Computed values

1. NaPrTc2O6 (Pmn21): r²SCANh (remark: 4f levels left out) calculated E_g^dir 2.40 eV
2. ZnLi2GeO4 (Pmn21): DFT (r2SCAN) density ρ 4.19 g/cc, E_hull (compound itself excluded from the hull) -34 meV per atom, energy of cohesion 4.53 eV/atom
3. weberite-type TaLa3O7: r²SCANh mean atomic volume 14.9 Å³/atom
4. MnCd3Te4 (Pmn21): r²SCAN+rVV10 ΔE_f -0.52 eV/atom
5. CrVC2 (R-3m): DFT (r2SCAN) magnetic moment 0.00 Bohr magnetons per atom
6. RhSc6Te2 (P-62m): DFT-PBE magnetic moment 0.00 Bohr magnetons per atom
7. LiMg2Pt (Fm-3m): DFT (r2SCAN) DOS(E_F)/(mean DOS on the fuller side) 1.14, average density of states on the fuller side 0.31 per eV per atom
8. Zr2TaC3 (Immm): DFT-PBE magnetic moment 0.00 Bohr magnetons per atom
9. Ho3Hg (Pm): DFT (r2SCAN) mean atomic volume 27.8 Å³/atom
10. GeI2 (R-3m): r²SCAN+rVV10 mean atomic volume 35.7 Å³/atom [experiment: GeI2 (P-6m2): volume = 32.94 Å³/atom (diffraction)]
11. NiScP (P-62m): DFT (r2SCAN) density ρ 5.37 g/cc, energy of cohesion 5.25 eV/atom, DOS at E_F 0.32 per eV per atom
12. NbCo2Ge (Fm-3m): DFT (r2SCAN) ΔE_f -0.20 eV/atom